Simulation summary

the ordered Mg0.25Zn0.75O(100) surface in No. 139 (4.3 Å thick layer) was studied in r2SCAN meta-GGA, where its ionization potential equals 5.01 eV.
Within HSE06 hybrid DFT, tavorite FeSO4F in No. 15 (remark: not the ground state) is found to have a calculated widest gap near the Fermi level of 3.339 eV, a calculated gap between filled and empty levels of 3.339 eV and a largest spin moment on one atom of 4.256 μB. Measurements on it find an ordered moment of 4.32 μB (for Fe, at 2 K, by neutron diffraction).
Within r2SCAN meta-GGA, tantalum at the zirconium position in Ruddlesden-Popper Ba2ZrO4 (1/5 substitution) is found to have a calculated widest gap near the Fermi level of 3.414 eV and a calculated gap between filled and empty levels of 0.000 eV.
Within DFT-LDA, the neutral gallium vacancy (site 1 of 4) in GeGa4Se7 in No. 7 (48-atom simulation cell, with respect to the elemental phases) (remark: doubtful: it includes the strain energy of another functional's geometry) is found to have a defect formation energy of 3.15 eV.
Within HISS, a neutral yttrium-on-sodium antisite in NaYCoWO6 in No. 4 (supercell size: 40 atoms) is found to have a net spin moment of the cell of 10 μB and a largest spin moment on one atom of 2.695 μB.
LuSi2NbO8 in No. 82 was studied in HSE12, where its calculated widest gap near the Fermi level equals 4.853 eV and its calculated gap between filled and empty levels equals 4.853 eV.
Within HSE06 hybrid DFT, CaMgIn in No. 62 is found to have a calculated band gap of 0.00 eV.
Within PET-MAD-S 1.6+D3(BJ) (machine-learned potential), Hf2ZrPt2Se10 in Cm is found to have a volume of 23.9 Å³ per atom.